HSE predicts that ScAl2CNO [R-3m, #166] has a calculated smallest direct gap of 1.955 eV. When unstrained Li3GaN2 (Ia-3) is measured, the optical gap is 4.15 eV (optical absorbance). HSE predicts that lithium gallium nitride [Ia-3, #206] (under biaxial strain of -3% in the (110) plane) has a calculated smallest direct gap of 3.673 eV and a hole mass (harmonic mean over directions) of 0.714 m_e. When YTaN2O (alloy, Pnma) at ambient pressure is measured, the band gap is 2.1 eV (diffuse reflectance). HSE12s+SOC predicts that YTaN2O [P4mm, #99] (under 10 GPa) has a calculated smallest direct gap of 2.179 eV, a hole mass (harmonic mean over directions) of 0.420 m_e, a shear modulus (Hill average) of 74.86 GPa, a Young's modulus (Hill average) of 200.7 GPa, an elastic constant C11 of 375.0 GPa and an elastic constant C12 of 163.5 GPa. HSE predicts that Pb2SeBr2 [R-3m, #166] (uniaxial strain ε = -2.4% along [1-100]) has a calculated smallest direct gap of 2.029 eV. HSE predicts that NaAuS2 [C2/m, #12] has a calculated smallest direct gap of 2.121 eV. GW (G0W0 from LDA) predicts that SrAuO2 [C2/m] (-1% uniaxial strain along [010]) has a calculated smallest direct gap of 3.238 eV. HSE06@PBE predicts that scheelite-type calcium selenate has a calculated smallest direct gap of 5.699 eV. Measurements on Lu2O3 (Ia-3) find a band gap of 5.5 eV. r²SCAN predicts that A-type Lu2O3 [P-3m1] has a calculated smallest direct gap of 4.471 eV. LDA predicts that MgZnSe2 [P-6m2, #187] (remark: doubtful: the gap is so narrow that the bands may be crossed or inverted) has a calculated smallest direct gap of 0.070 eV. revM06 gives CsPO2 [P3121, #152] a calculated smallest direct gap of 6.379 eV. HSE gives Tl2VSCl5 [I4mm, #107] a calculated smallest direct gap of 2.102 eV. HSE gives Ba2YInAg2S2Se4 [C2/m, #12] (uniaxial strain ε = +0.75% along [100]) a calculated smallest direct gap of 1.400 eV, a hole mass (harmonic mean over directions) of 0.475 m_e, an energy relative to the unstrained cell of 0.254 meV/atom and a uniaxial stress, positive in tension of 0.417 GPa. HSE06@PBE predicts that KLaSn2O6 [I-42m, #121] ((001) biaxial strain, ε∥ = +2%, ε⊥ = 0) has a calculated smallest direct gap of 2.851 eV. HSE gives InBPSb [P3m1] a calculated smallest direct gap of 1.200 eV. HSE gives a two-dimensional crystal of ScGeBiTe4 (biaxially strained in plane by +0.75%) a calculated smallest direct gap of 1.250 eV, a hole mass (harmonic mean over directions) of 0.443 m_e, an energy relative to the unstrained cell of 0.787 meV/atom and a mean in-plane stress, positive in tension of 0.843 N/m. HSE06+D3(BJ) predicts that C20H17ClN2O4 [P1] has a calculated smallest direct gap of 4.132 eV. sX-LDA gives Li2MgCdSb2 [P-4m2, #115] a calculated smallest direct gap of 1.298 eV and a hole mass (harmonic mean over directions) of 0.203 m_e. HSE06+D3 predicts that C18H12F4 [P-1, #2] (uniaxial strain ε = +2% along [010]) has a calculated smallest direct gap of 2.334 eV, an energy relative to the unstrained cell of -0.158 meV/atom and a uniaxial stress, positive in tension of 0.071 GPa. HSE predicts that MgSb4O8 [P-1, #2] has a calculated smallest direct gap of 3.003 eV and a median energy of the optical transitions of 7.021 eV. B3LYP predicts that SiSn [P3m1] has a calculated smallest direct gap of 1.330 eV. TPSSh predicts that Ga2B2P3Sb [R3m, #160] (under biaxial strain of +4.5% in the (0001) plane) has a calculated smallest direct gap of 0.744 eV. r²SCAN gives CaBi2ZrO6 [R3, #146] (under 8 GPa) a calculated smallest direct gap of 3.594 eV. r²SCAN gives AuAlSe2 [I-42d, #122] (in the AgAlSe2 lattice) a calculated smallest direct gap of 0.562 eV. GFN1-xTB (tight binding) gives W2MoSe6 [P-6m2, #187] (under 0.5 GPa) a calculated smallest direct gap of 1.354 eV.